First-principles data

r2SCAN+rVV10 run on SnZrS3 (Pnma) (remark: without LO-TO splitting) finished: highest zone-center phonon frequency = 337 cm-1; vs lab value: highest zone-centre phonon 331.5 cm⁻¹ (single crystal, 5 K, Raman)
MS2 run on WTe2 (Pmn21) (remark: without LO-TO splitting) finished: highest zone-center phonon frequency = 245 cm-1
r2SCAN run on zinc-blende HgTe (remark: without LO-TO splitting) finished: highest zone-center phonon frequency = 101 cm-1; vs lab value: HgTe (zinc blende, F-43m): highest zone-centre phonon 116 cm⁻¹ (film, 1.5 K, resonant Raman scattering)
r2SCAN+D4 run on rock-salt RbCl (remark: without LO-TO splitting) finished: highest zone-center phonon frequency = 121 cm-1; vs lab value: RbCl (Fm-3m): highest zone-centre phonon 118 cm⁻¹ (film, far-infrared transmission)